First-principles data

formula  space group  theory  remark  result  experimental value
manganese(II) phosphate (Mn3(PO4)2)  P2_1/c  HSE06  -  computed least direct gap 5.01 eV  -
Ag2InAlO4  P2/m  HSE06  -  computed least direct gap 2.24 eV  -
PbBi2Se4  R-3m  HSE06  -  computed least direct gap 0.71 eV; computed band gap with spin-orbit coupling 0.00 eV  band gap = 0.32 eV
Sn4Te3S  Pmn2_1  HSE06  -  computed least direct gap 0.59 eV; computed band gap with spin-orbit coupling 0.39 eV; density 5.85 g/cm³; energy above competing phases 44 meV/atom  -
CaSn3Te4  R-3m  HSE06  -  computed least direct gap 0.68 eV  -
Cu2In2Se3S  C2  HSE06  -  computed least direct gap 0.88 eV; computed band gap with spin-orbit coupling 0.82 eV  CuInS0.5Se1.5 (alloy, I-42d): band gap = 1.0 eV (film, spray pyrolysis)
SrNdCoO4  I4mm  r2SCAN+U  4f levels left out  computed least direct gap 1.82 eV  -
Zn5Se4S  R3m  HSE06  -  computed least direct gap 2.51 eV; computed band gap with spin-orbit coupling 2.37 eV  ZnS0.2Se0.8 (P63mc): band gap = 2.84 eV (nanostructure, UV-vis absorption edge)
AgTa3O8  Ibam  HSE06  -  computed least direct gap 3.80 eV; computed band gap with spin-orbit coupling 3.75 eV; density 9.74 g/cm³; energy above competing phases 21 meV/atom  -
ZrNbN3  Pnma  HSE06  -  computed least direct gap 0.48 eV; computed band gap with spin-orbit coupling 0.49 eV; density 7.08 g/cm³; energy above competing phases 68 meV/atom  -
AgZn2InTe4  I-42m  HSE06  -  computed least direct gap 1.52 eV  -
KInS2  P63/mmc  HSE06  -  computed least direct gap 3.04 eV; computed band gap with spin-orbit coupling 2.95 eV  -
InAsTe3  P21/m  HSE06  -  computed least direct gap 0.43 eV; computed band gap with spin-orbit coupling 0.12 eV; density 6.11 g/cm³; energy above competing phases 51 meV/atom  -
Rb2FeO4  Pnma  HSE06  -  computed least direct gap 3.59 eV  -
molybdenum trioxide (MoO3)  P-62m  r2SCAN+U  -  computed least direct gap 4.03 eV  MoO3 (orthorhombic alpha-MoO3, Pnma): smallest direct gap = 3.2 eV (nanostructure, diffuse reflectance spectroscopy)
stannite Cu2HgSiTe4  I-42m  r²SCAN  -  computed least direct gap 0.32 eV; computed band gap with spin-orbit coupling 0.14 eV  -
GaSiSe3  P-31m  r2SCAN+rVV10  -  computed least direct gap 1.52 eV  -
ilmenite cadmium metastannate  R-3  HSE06  -  computed least direct gap 2.87 eV  band gap = 3.07 eV (ilmenite)
half-Heusler TiPtSn  F-43m  r2SCANh  -  computed least direct gap 2.23 eV; computed band gap with spin-orbit coupling 1.38 eV; density 10.23 g/cm³; energy above competing phases -286 meV/atom  -
AlGePo  R-3m  HSE06  -  computed least direct gap 0.63 eV  -
digallium pentatelluride (Ga2Te5)  C2/m  HSE06  -  computed least direct gap 1.22 eV; computed band gap with spin-orbit coupling 0.79 eV  Ga2Te5 (I4/m): smallest direct gap = 1.36 eV (film, optical absorption corrected for scattering)
SrCa2BN3  P4/mmm  HSE06  -  computed least direct gap 0.92 eV  -
alpha-germanium telluride  R3m  HSE06  -  computed least direct gap 0.95 eV; computed band gap with spin-orbit coupling 0.68 eV  optical gap = 0.8 eV (crystalline, approximate absorption edge, probably Burstein-shifted above the true gap)
GaTiTaO6  P4_2nm  HSE06  -  computed least direct gap 3.56 eV; computed band gap with spin-orbit coupling 3.56 eV; density 6.84 g/cm³; energy above competing phases 34 meV/atom  -